Task: estimate the HSE06@PBE result for a freestanding sheet of AsP (isotropic in-plane strain of +1.5%).
Answer: calculated minimum vertical band gap 1.529 eV

Task: estimate the HSE06@PBE result for silver nitrite (AgNO2) (space group Imm2, no. 44) (ε_[100] = +1.2%, uniaxial).
Answer: calculated minimum vertical band gap 3.333 eV

Q: What does HSE give for Cs2Pb2Cl3I3 (space group P-4m2, no. 115) (pressure: 6 GPa)?
A: The calculated minimum vertical band gap is 2.072 eV.

Task: estimate the HSE06@PBE result for hafnium tetrachloride (HfCl4) (space group P2/c, no. 13).
Answer: calculated minimum vertical band gap 5.497 eV

Task: estimate the HSE result for InGaAl2S5O (space group P1) (+3% biaxial strain in the (001) plane).
Answer: calculated minimum vertical band gap 2.175 eV

Experiment gives CuI (F-43m) a band gap of 2.95 eV (298 K).
Q: What does HSE give for gamma-copper iodide (space group F-43m, no. 216)?
A: The calculated minimum vertical band gap is 2.679 eV.

Task: estimate the SCAN result for K3Cl2Br (space group P-3m1) (-2% biaxial strain in the (0001) plane).
Answer: calculated minimum vertical band gap 5.290 eV

Q: What does r²SCAN give for hafnium titanate (HfTiO4) (space group P-4m2, no. 115)?
A: The calculated minimum vertical band gap is 2.866 eV.

In experiments on unstrained SrTiO3 (cubic perovskite), the smallest direct gap is 3.75 eV (Γ-Γ).
Task: estimate the HSE result for STO (SrTiO3) (space group P63/mmc, no. 194) (ε_[1-100] = +1%, uniaxial).
Answer: calculated minimum vertical band gap 3.341 eV

Task: estimate the GGA-PBEsol result for tungsten molybdenum oxide (WMoO6) (space group P4mm, no. 99) (-2.4% biaxial strain in (001), no Poisson relaxation) (remark: doubtful: the gap is so narrow that the bands may be crossed or inverted).
Answer: calculated minimum vertical band gap 0.138 eV

Experiment gives GaN (hexagonal, P63mc) a band gap of 3.5 eV (0 K).
Q: What does HSE06@PBE give for 4H-GaN (space group P63mc) (started as P63mc)?
A: The calculated minimum vertical band gap is 2.352 eV.

Q: What does GGA-PBE give for cadmium pyrovanadate (Cd2V2O7) (space group C2/m, no. 12) (under biaxial strain of -3.6% in the (001) plane)?
A: The calculated minimum vertical band gap is 2.469 eV.

As measured, CuGaO2 (Pna21) has an optical gap of 1.47 eV (at an unstated temperature, by diffuse reflectance, on a powder).
Q: What does HSE give for β-copper gallium oxide (under biaxial strain of -0.5% in the (100) plane)?
A: The calculated minimum vertical band gap is 1.318 eV.

Q: What does GLLB-SC give for a freestanding sheet of W3S5Se (uniaxial ε = +1.5% along the shortest lattice translation)?
A: The calculated minimum vertical band gap is 2.235 eV.

Task: estimate the HSE06@PBE result for CdZnGe2O6 (space group R3, no. 146).
Answer: calculated minimum vertical band gap 3.728 eV

Task: estimate the r²SCAN result for magnesium mercury cadmium sulfide (MgHgCd3S5) (space group R3m, no. 160).
Answer: calculated minimum vertical band gap 1.125 eV

Task: estimate the GGA-PBE result for Zr2GeO6 (space group Immm, no. 71).
Answer: calculated minimum vertical band gap 0.876 eV

Q: What does SCAN give for B6N5P (space group P-62m, no. 189)?
A: The calculated minimum vertical band gap is 1.432 eV.

Task: estimate the SCAN result for Na4BaS2Br2 (space group P4/mmm, no. 123) (at the lattice parameters of Na4BaS2I2).
Answer: calculated minimum vertical band gap 2.512 eV

In the lab, Ta2O5 (Amm2) shows a band gap of 4.0 eV (powder, diffuse reflectance).
Q: What does TPSS give for Ta2O5 (space group Pbam)?
A: The calculated minimum vertical band gap is 3.025 eV.

Task: estimate the GFN1-xTB (tight binding) result for hafnium titanium oxide (HfTi3O8) (space group Cmmm, no. 65) (ε_[100] = -1%, uniaxial).
Answer: calculated minimum vertical band gap 1.454 eV

Q: What does HSE give for Al2NP (space group R3m, no. 160) (ε_[1-100] = +0.5%, uniaxial)?
A: The calculated minimum vertical band gap is 0.286 eV.

Task: estimate the PBE0@PBE result for magnesium cadmium zinc selenide (Mg2CdZnSe4) (space group Pm, no. 6) (ε_[100] = +2%, uniaxial).
Answer: calculated minimum vertical band gap 3.019 eV

Q: What does GGA-PBE give for Ga2AlP3 (space group C222)?
A: The calculated minimum vertical band gap is 1.711 eV.